Zr3Au2In (space group #123) by PET-MAD-S 1.6 (machine-learned potential) → cell volume per atom 20.4 Å³ per atom
HfIrCuIn (space group #216) by GGA-PBEsol → cell volume per atom 16.4 Å³ per atom
MoNbV2C3 (space group #160) by HSE12s → cell volume per atom 10.5 Å³ per atom
Ca2In (space group #63), P = 1.5 GPa by r²SCAN → cell volume per atom 30.6 Å³ per atom; vs experiment: Ca2In (Pnma) at ambient pressure: volume 32.53 Å³/atom (diffraction)
Hg3WN4 (space group #121), ε_[001] = -2%, uniaxial by r²SCAN → cell volume per atom 16.1 Å³ per atom
Sc2Ga4AlInO12 (space group C2), -2% uniaxial strain along [100] by PET-OMat-S (machine-learned potential) → cell volume per atom 11.7 Å³ per atom
Ag3BiSe4 (space group P-43m) by HSE → cell volume per atom 28.5 Å³ per atom
C7H9N (space group Fdd2), at 1.5 GPa by HSE06+D3 → cell volume per atom 8.2 Å³ per atom; vs experiment: C7H9N (Fdd2) at ambient pressure: volume 9.48 Å³/atom (120 K, diffraction)
Fe6CoNi (space group #187) by MACE-MPA-0 (machine-learned potential) → cell volume per atom 11.9 Å³ per atom
Cd3Mg3SSe5 (space group #156) by PET-OMat-S+D3(BJ) (machine-learned potential) → cell volume per atom 26.6 Å³ per atom
ordered Sc0.6Ga0.4N (space group #119), (001)-plane biaxial strain: -3.6% by GGA-PBEsol → cell volume per atom 12.6 Å³ per atom
NiFe2TiO6 (space group #146) by GGA-PBEsol → cell volume per atom 9.4 Å³ per atom
VFe2Pd6 (space group #69), ε_[001] = -1%, uniaxial by GGA-PBEsol (remark: doubtful) → cell volume per atom 13.7 Å³ per atom
β-Cr2N (space group P-31m), -1.6% uniaxial strain along [0001] by rMS-RPBEl → cell volume per atom 9.5 Å³ per atom; vs experiment: unstrained Cr2N (P-31m): volume 9.97 Å³/atom (diffraction)
L10 AuCu, (100)-plane biaxial strain: -3% by r²SCAN → cell volume per atom 14.5 Å³ per atom; vs experiment: unstrained AuCu (P4/mmm): volume 14.39 Å³/atom (diffraction)
zircon-type HfSiO4, ε_[001] = +1%, uniaxial by MACE-MPA-0 (machine-learned potential) → cell volume per atom 11.0 Å³ per atom; vs experiment: unstrained HfSiO4 (I41/amd): volume 10.73 Å³/atom (diffraction)